First-principles data

SnGeO4 (001) (space group #12), thickness t = 7.4 Å; HSE12; theoretical band gap 4.76 eV
AlIr2TiY (100) (space group #119), thickness t = 4.0 Å; GGA-PBEsol; theoretical band gap 0.00 eV
Ba2Se3 (space group #2); HISS; theoretical band gap 2.41 eV
Ga2MoNb2 (100) (space group #127), thickness t = 13.5 Å; PBEsol+DMFT; theoretical band gap 0.00 eV
Al5Ni, slab model of the (110) surface, about 8 Å thick, with cobalt in place of the outermost aluminum; HSE06; theoretical band gap 0.00 eV
WTa3C3 (11-20) (space group #160), thickness t = 6.1 Å; vdW-DF-C09; theoretical band gap 0.00 eV
Ta2IrAl3 (space group P63/mmc); HSEsol+SOC; theoretical band gap 0.00 eV
Ca2FeN2 (space group C2/m); HSE06 (remark: not the ground state; doubtful); theoretical band gap 0.59 eV
Y2Mg3 (110) (space group #123), thickness t = 10.5 Å; HSEsol; theoretical band gap 0.00 eV
CuNi2Ru (space group #160); HSE06; theoretical band gap 0.00 eV
Hf4ZnMg3N8 (space group #5); HSE06; theoretical band gap 3.50 eV
NaSe (space group #194); HSE06; theoretical band gap 1.50 eV
CuCo4 (100) (space group #87), thickness t = 8.2 Å; PBEsol+DMFT; theoretical band gap 0.00 eV
Ga2Ni2Ca (100) (space group #129), thickness t = 8.2 Å; HISS; theoretical band gap 0.00 eV
Mg4MnPd5 (space group P4/mmm), (110) surface, 8.5 Å film; HSE06 (remark: not the ground state); theoretical band gap 0.00 eV
Hg2Cd3Te5 (100) (space group #44), thickness t = 9.2 Å; HSE06; theoretical band gap 1.75 eV
Ag4SiSe4 (010) (space group #8), thickness t = 13.2 Å; HISS; theoretical band gap 0.78 eV
Ni12Pt2MoCr (space group #65); HSE06; theoretical band gap 0.00 eV
IrMnCaGe2 (100) (space group #119), thickness t = 6.0 Å; r²SCAN; theoretical band gap 0.00 eV
Sr4Mg3, (110) film, about 9 Å thick; HSE06; theoretical band gap 0.00 eV
wurtzite CdTe (space group P63mc); HSE06; theoretical band gap 1.55 eV; vs experimental value: CdTe (P63mc): band gap = 1.47 eV (film, UV-Vis absorption)
CuNpPO (100) (space group #129), thickness t = 7.4 Å; optPBE-vdW; theoretical band gap 0.00 eV
Mg3RhAl3Si2 (space group P-62m), (10-10) surface, 17.4 Å film; HISS; theoretical band gap 0.00 eV
Cs2HgBr (space group Cmcm), (001) surface, 7.7 Å film; r²SCAN+SOC; theoretical band gap 0.00 eV